DFT results

AsBi2PSn2Zn2 (space group P1) | HISS | calculated band-gap energy: 0.3 eV
cubic BaFeO3 (space group Pm-3m), +2.4% biaxial strain in the (111) plane | LDA | average DOS within approximately ±0.2 eV of the Fermi level: 0.249 states/eV per atom | spin polarization ratio near the Fermi energy: -27.86 % | maximum site-projected spin moment: 2.706 Bohr magnetons | energy relative to the unstrained structure: 15.04 meV/atom | mean in-plane stress (negative in compression): 8.779 GPa
AuKSe2 (space group P4/mbm), -3% biaxial strain in the (100) plane | optB88-vdW (remark: without LO-TO splitting) | highest-frequency Γ mode without LO–TO splitting: 225 cm-1 [lab value: unstrained AuKSe2 (P4/mbm): highest zone-centre phonon = 231 cm⁻¹ (far-infrared absorption)]
SbInO3 (space group Pnma) | r²SCAN+D4 | orientationally averaged electronic relative permittivity εr,∞: 5.415 | direction-averaged n(0): 2.327